According to PBEsol with the coupling to phonons, MgCd in Pmma has an electronic heat capacity coefficient γ_el of 1.77 mJ/(mol K²).

At the r2SCAN level, the Fe-Ni-Ir compound Fe2NiIr in I4/mmm, #139 shows an atomic volume of 12.3 Å^3/atom.

At the r2SCAN level, strontium tantalum sulfide (SrTa2S4) in Imm2, #44 shows a formation energy from the elements of -1.56 eV/atom.

Measurements on HgO (Pnma) find a volume of 16.07 Å³/atom (diffraction). At the r²SCAN+D4 level, orthorhombic HgO shows an atomic volume of 16.4 Å^3/atom.

According to r2SCAN, cesium cadmium arsenide (Cs3Cd4As4) in Pmm2, #25 has a ρ of 5.22 g cm⁻³, a ΔE vs. competing phases of 65 meV atom⁻¹, a crystal binding energy relative to isolated atoms of 2.05 eV/atom and a total density of states (TDOS) at E_F of 0.34 per eV per atom.

According to DD-r²SCANH with spin-orbit coupling, radium strontium bromide (Ra2SrBr6) in Immm, #71 has an offset of the lowest direct gap above the band gap computed with DD-r²SCANH of 0.08 eV.

At the r2SCAN level, NaHg in Cmcm shows a smallest eigenvalue of the plasma frequency tensor of 3.58 eV, an α_sol (flat surface) of 27 %, a −Re(ε)/Im(ε) at a wavelength of 800 nm of 2.61, a reflectivity R(λ = 800 nm) of 86 %, a visible light transmission (VLT) at 10 nm film thickness of 72 % and a reflectance difference between polarizations at 800 nm of 18 points.

According to DD-r²SCANH with spin-orbit coupling, sodium tin fluoride (NaSnF3) in P63mc, #186 has an offset of the lowest direct gap above the band gap computed with DD-r²SCANH of 0.24 eV.

At the r2SCAN level, the Ta-Ni compound TaNi2 in I4/mmm, #139 shows a 300 K resistivity of 8-nm-wide square nanowires calculated with the r²SCAN functional of 29.3 μΩ-cm.

At the r2SCAN level, the Li-In compound Li3In in Fm-3m, #225 shows a direction-averaged CLTE at 300 K (full QHA with r2SCAN) of 39.0 ×10⁻⁶ K⁻¹ and a fraction of the positive contribution to thermal expansion canceled by modes with negative Grüneisen parameters at 300 K (r2SCAN) of 0.0 %.

At the r2SCAN level, copper scandium selenide (CuScSe2) in P3m1, #156 shows a static dielectric constant ε_0 of 20.2.

According to PBEsol, CoIrIn2 in Fm-3m has a ρ of 12.63 g cm⁻³ and a total density of states (TDOS) at E_F of 0.32 per eV per atom.

According to r2SCAN, In2Ta4O11 in R-3c has a ρ of 8.75 g cm⁻³ and a crystal binding energy relative to isolated atoms of 6.68 eV/atom.

According to r2SCAN, sodium barium nitride (Na3Ba2N) in P-3m1, #164 has an electrical resistivity due to phonon scattering at 300 K along the least resistive direction of 13.66 μΩ-cm, a maximum-to-minimum directional resistivity ratio of 10.66, a phonon-limited resistivity at 77 K from the Ziman formula (r2SCAN) of 3.69 μΩ-cm, a temperature coefficient of resistivity (TCR) due to electron-phonon scattering at 300 K, calculated with r2SCAN of 0.35 % per K, a Drude relaxation time at 300 K (r2SCAN) of 21.3 fs and a plasma energy ħω_p (r2SCAN) of 3.43 eV.

According to Boltzmann equation in PET-MAD, on a structure that the potential relaxed and DFT didn't, cadmium phosphide (CdP4) in P21/c, #14 (temperature: 300) has a proportion of lattice thermal conductivity due to interband phonon tunnelling at 300 K (Boltzmann transport, machine-learned interatomic potential) of 12 %, a fractional four-phonon scattering rate Γ_4/Γ_tot of heat-carrying phonons at 300 K from the Boltzmann transport equation (BTE) using an ML interatomic potential of 16 % and a thermal-conductivity-weighted median phonon mean free path at 300 K from the BTE with a machine-learning interatomic potential of 2.7 nm.

As measured, NiI2 (R-3m) has a formation enthalpy of -96.65 kJ/mol (298 K). At the r²SCAN+rVV10 level, CdCl2-type NiI2 in R-3m shows a formation energy from the elements of -0.34 eV/atom.

According to DD-r²SCANH with spin-orbit coupling, lead zirconium oxide (PbZrO3) in R3c, #161 has a computed band gap of 4.38 eV.

At the r2SCAN level, half-Heusler PtSbSc in F-43m, #216 (remark: without LO-TO splitting) shows a highest optical phonon frequency at Γ of 228 cm⁻¹.

At the HSE06 level, aluminum iodide (AlI3) in P21/c, #14 shows a computed band gap of 4.04 eV.

According to r2SCAN, chalcopyrite InLiTe2 has a r2SCAN-calculated ε_inf of 6.39.

At the r2SCAN level, potassium vanadium molybdenum oxide (KVMoO6) in Cc, #9 shows an atomic volume of 14.8 Å^3/atom.

At the r²SCAN+rVV10 level, thallium tin sulfide (Tl4SnS4) in P21/c, #14 shows a net magnetic moment μ of 0.00 μ_B/atom.

At the PBEsol level, scandium aluminum boride (ScAl2B6) in P6/mmm, #191 shows a ρ of 3.42 g cm⁻³ and a total density of states (TDOS) at E_F of 0.18 per eV per atom.

According to r²SCAN, of the electrons alone, at long wavelengths, scheelite-type HfSiO4 in I41/a has a RI of 2.006 and a refractive index anisotropy (Δn) of 0.013.

According to r²SCAN+rVV10, SiPCl in P3m1 has a m_e* of 0.33 m_0.

At the r2SCAN level, ClILa2O6 in P21212, #18 shows a net magnetic moment μ of 0.00 μ_B/atom.

According to r²SCAN+rVV10, RbPt in Cmcm has a computed band gap of 0.00 eV.

According to r²SCAN+rVV10, CoGaCrS4 in P3m1 has a net magnetic moment μ of 0.00 μ_B/atom.

In the lab, H2MoO4 (phase not stated) shows a density of 3.112 g/cm³. According to r²SCAN+D4, MoO3·H2O in P21, #4 has a ρ of 3.79 g cm⁻³ and a ΔE vs. competing phases of -3 meV atom⁻¹.

According to r2SCAN, LiPdZnIn in F-43m has a net magnetic moment μ of 0.00 μ_B/atom.

When O4SiZr (I41/amd) is measured, the band gap is 7.1 eV (estimate from synchrotron-excited luminescence spectra). According to HSE06, zircon (O4SiZr) has a computed band gap of 6.45 eV.

According to r²SCAN+rVV10, magnesium arsenide (MgAs) in F-43m, #216 has an atomic volume of 27.2 Å^3/atom.